CdC5N4H5Cl3 (P21/c): theory against experiment

### Volume
| source | value | notes |
|---|---|---|
| r2SCAN+rVV10 | 13.22 Å³/atom | calculated |
| expt. | 13.74 Å³/atom | 298 K, diffraction |